Calculated properties

DFT-PBE run on tungsten telluride, freestanding sheet finished: theoretical smallest direct gap = 1.080 eV
DFT-PBEsol run on B1 lithium chloride, uniaxially strained by +0.8% along [001] (remark: without LO-TO splitting) finished: highest zone-center phonon frequency = 214 cm-1; vs measured: LiCl (Fm-3m): highest zone-centre phonon 201 cm⁻¹ (film, far-infrared transmission)